Calculations on the (110) surface of LaNiBN (P4/nmm) (ending in LaBN over Ni and, on the other side, ending in Ni over LaBN) with r2SCAN meta-GGA yield an average surface energy of 1.26 J/m^2 and an average of the principal surface stresses (mean of both faces, tension positive) of 2.0 N/m. With r²SCAN+U, we obtain for the (100) surface of Mn₂Sn₃O₈ (C2/m) (outermost layer Mn, subsurface 2 O) a surface relaxation Δz of the outer Mn atoms (relative to the slab center, outward positive) of -0.52 Å. Calculations on a H monovacancy (V_{H}) in C₁₂H₁₀Cl₂CsN₂O₄ (P1̄) (Wyckoff position 2i (0.12, 0.62, 0.37), chemical potentials set by the decomposition products) with r²SCAN+rVV10 with HSE06 band edges yield a formation energy ΔEf with the Fermi level at the center of the bandgap of 1.55 eV. Calculations on the (0001) surface of La₃ZnN (R3̄c) (outermost layer La₃Zn, subsurface N and, on the other side, outermost layer N, subsurface La₃Zn) with r²SCAN+rVV10 yield an average surface energy of 1.18 J/m^2 and an average of the principal surface stresses (mean of both faces, tension positive) of 0.7 N/m. With r²SCAN+rVV10, we obtain for the (101̄2) surface of CdZnSe₂ (P3m1) (outermost layer a half-occupied layer of Se, subsurface Zn, from the bulk band edges) a valence band maximum below the vacuum level of 6.43 eV. With HSE06 hybrid DFT, we obtain for the Si-Sr pair (Si_{Hf}–Sr_{Hf}) in HfZrO₄ (Pc) (modeled as an ordered alloy) (remark: the host may rearrange around Si_Hf–Sr_Hf(0)) a binding energy Eb (Si_{Hf} (q = 0) + Sr_{Hf} (q = 0) ⇌ (Si_{Hf}–Sr_{Hf}) (q = 0), isolated defects minus complex) of 1.69 eV. Calculations on C4H6CdN8S2 (P21/c) with r²SCAN+rVV10 yield a mean atomic volume of 11.0 A^3/atom. When C4H6CdN8S2 (P21/c) is measured, the volume is 11.40 Å³/atom (295 K, diffraction). With r2SCAN meta-GGA, we obtain for the (011̄2) surface of Ca₄PtO₆ (R3̄c) (outermost layer a half-occupied layer of Ca, subsurface O, O, Ca and PtO, from the bulk band edges) a valence band maximum below the vacuum level of 2.39 eV. With r²SCAN with HSE06 band edges, we obtain for a Zn antisite on the K site in F7K3Zn2 (I4/mmm) (at (0, 0, 0.18) on a 4e lattice site) an emission FWHM at room temperature for hole capture in charge state -1 of 0.76 eV. Calculations on the (100) surface of BiSeBr (Pnma) (outermost layer Se, subsurface Bi, from the bulk band edges) with HSE06 hybrid DFT yield an EA of 3.85 eV. Calculations on an Al atom occupying a Hf lattice site (Al_{Hf}) in α-NaFeO2-type SrHfN₂ (in the growth limit that most favours this defect) with r²SCAN with HSE06 band edges yield a formation energy ΔEf with the Fermi level at the center of the bandgap of 3.06 eV. Calculations on the Ta self-interstitial (Taᵢ) in Ca₂Ta₂O₇ (C2/m) with r²SCAN with HSE06 band edges yield a number of unpaired electrons (q = +5) of 0.00, a number of unpaired electrons (q = +4) of 1, a number of unpaired electrons (q = +3) of 0.00, a number of unpaired electrons (q = +2) of 1, a number of unpaired electrons (q = +1) of 0.00 and a number of unpaired electrons (q = 0) of 1.